Calculated properties

When Pt$_4$B$_3$ in C2/c, #15 is calculated with WC, the calculated E$_{gap}$ is 0.00 eV.
We ran HSE06@PBE on SiO$_2$ in Ima2, #46 (sheared by +4.5% between the [001] and [100] axes) and found that its calculated E$_{gap}$ is 7.34 eV. Measurements on unstrained SiO2 (phase not stated) find a band gap of 9.0 eV (300 K).
When BaSrZr$_2$O$_6$ in P4/mmm, #123 is calculated with GGA-PBE, the calculated E$_{gap}$ is 3.20 eV.
We ran GGA-PBE on WMoN2 in Pmc21 and found that its calculated E$_{gap}$ is 0.00 eV.
When KLaHf$_2$O$_6$ in Amm2, #38 (fixed KLaTi$_2$O$_6$ cell) is calculated with GGA-PBE, the calculated E$_{gap}$ is 3.67 eV.
We ran LDA on Cs$_2$Ge$_2$Br$_3$I$_3$ in Cm, #8 ((001)-plane biaxial strain: -3.6%) and found that its calculated E$_{gap}$ is 0.17 eV.
We ran GGA-PBEsol on Al$_2$GeSiO$_7$ in Cm, #8 ((001) plane strained biaxially by -2.25%, remaining dimensions unchanged) and found that its calculated E$_{gap}$ is 3.94 eV.
We ran GGA-PBE on Y$_3$Pt$_2$Ga$_9$ in Immm, #71 ((100)-plane biaxial strain: -0.5%) and found that its calculated E$_{gap}$ is 0.00 eV.
When InGaPAs in R3m, #160 ((0001)-plane biaxial strain: -1.5%) is calculated with GGA-PBE, the calculated E$_{gap}$ is 0.21 eV.
We ran PBE+D3(BJ) on HfPtS$_2$Se$_2$ in P2/m, #10 and found that its calculated E$_{gap}$ is 0.47 eV.
When alpha-Al2O3 in R-3c (-3.6% biaxial strain in the (0001) plane) is calculated with optB88-vdW, the calculated E$_{gap}$ is 6.53 eV. Experimentally, unstrained Al2O3 (hR10, R-3c) has a band gap of 8.7 eV (ceramic, >99% purity).
We ran LDA on an atomically thin sheet of WNbTe4 and found that its calculated E$_{gap}$ is 0.00 eV.
We ran GGA-PBEsol on Ni$_8$CN in P4/mmm, #123 (ISPIN = 1) and found that its calculated E$_{gap}$ is 0.00 eV.
We ran GGA-PBE on TiOF2 in P4/mmm (at 1.5 GPa) and found that its calculated E$_{gap}$ is 2.19 eV. Measurements on TiOF2 (cubic, Pm-3m) at ambient pressure find a band gap of 2.97 eV (powder, UV-Vis diffuse reflectance).
When Ta$_2$Sn$_2$S$_6$TeSe in P3m1, #156 is calculated with GGA-PBE, the calculated E$_{gap}$ is 0.00 eV.
We ran GGA-PBEsol on Bi$_7$Br$_3$ in C2/m, #12 (under an applied pressure of 1 GPa) and found that its calculated E$_{gap}$ is 0.00 eV.
When Hf3Co3GeSi2 in P-6 (on the lattice of Ti3Co3GeSi2) is calculated with WC, the calculated E$_{gap}$ is 0.00 eV.
When Cs$_2$SnGeI$_6$ in P4/m, #83 (-3% [001] uniaxial strain) is calculated with HSE06, the calculated E$_{gap}$ is 0.91 eV. As measured, Cs2SnGeI6 (alloy, R3m) has a band gap of 1.5 eV (film, optical absorption).
When a two-dimensional structure of GeS (uniaxial strain ε$_{xx}$ = -1.5%, x ∥ shortest lattice vector) is calculated with HSE06@PBE, the calculated E$_{gap}$ is 2.47 eV.
We ran HSE06 on Cs$_3$ScI$_6$ in Fm$\bar{3}$m, #225 and found that its calculated E$_{gap}$ is 3.68 eV.
When InAl$_3$O$_6$ in R$\bar{3}$, #148 (R3 configuration, 12% heteroatomic pairs) is calculated with HSE06@PBE, the calculated E$_{gap}$ is 5.41 eV.
We ran HSE06 on Ca2InSbO6 in P4/mmm and found that its calculated E$_{gap}$ is 1.65 eV. In experiments on Ca2InSbO6 (P21/c), the band gap is 4.5 eV (powder, diffuse reflectance).
We ran GGA-PBEsol on InOOH-type HScO$_2$ and found that its calculated E$_{gap}$ is 4.42 eV.
We ran GW (G0W0 from PBE) on Janus SnSSe in P3m1 (+0.5% biaxial strain in the (0001) plane) and found that its calculated E$_{gap}$ is 1.23 eV. In experiments on SnSSe (alloy, P-3m1), the band gap is 1.59 eV (nanostructure, diffuse reflectance).